Compound	Symmetry	System	Functional	Cell volume per atom [A^3/atom]	experiment
TiTaMo2	Imm2	(100) in-plane biaxial strain of +2%	SevenNet-0 (machine-learned potential)	17	-
cubic BaTiO3	Pm-3m	-	WC	13	volume 12.87 Å³/atom (diffraction)